When Li1 Po5 Zn4 [I-4, no. 82] is calculated with r²SCAN+rVV10, the computed band gap is 0.00 eV.
We ran r²SCAN+rVV10 on Cl2 Cr1 Se2 V1 [Pmm2, no. 25] and found that its heat of formation is -1.20 eV atom⁻¹.
When Ba1 O3 Sb1 [Fm-3m, no. 225] is calculated with r2SCAN, the computed E_g (direct) is 2.11 eV. In the lab, it shows a smallest direct gap of 2.54 eV (breathing-distorted cubic perovskite, powder, 300 K, diffuse reflectance spectroscopy).
We ran DD-r²SCANH with spin-orbit coupling on Cu3 Na1 Se4 Ti1 [P-43m, no. 215] and found that its E_g^dir − E_g (DD-r2SCANH) is 0.42 eV.